Computed values

crystal, symmetry, case, theory, remark, highest Γ-point phonon frequency [cm^-1], measured
CrSBr, "Pmmn, No. 59", -, rev-vdW-DF2, without LO-TO splitting, 353, "highest zone-centre phonon 367.5 cm⁻¹ (orthorhombic layered, single crystal, Raman scattering)"
anti-CdCl2-type Cs2O, R-3m, +2.4% biaxial strain in the (0001) plane, DFT-LDA, without LO-TO splitting, 305, -